First-principles data

Calculations on cubic PtSbS (P213) (compare: mixture) with PBEsol yield a band gap in PBEsol of 0.00 eV. When it is measured, the band gap is 0 eV (a metal, no gap).
With PBEsol, we obtain for osbornite (TiN) (compare: elements) a band gap in PBEsol of 0.00 eV. Experimentally, it has a band gap of 0 eV (rock-salt (B1), a metal, no gap).
Calculations on pyrochlore Ca2Ir2O7 (compare: mixture) with PBEsol yield a band gap in PBEsol of 0.00 eV.